First-principles data

Crystal & Space group & Functional & Average volume per atom [Å3/atom] & measured \\
\hline
PbO$_2$ & #141 & LDA & 15 & PbO2 (P42/mnm): volume 13.88 Å³/atom (diffraction) \\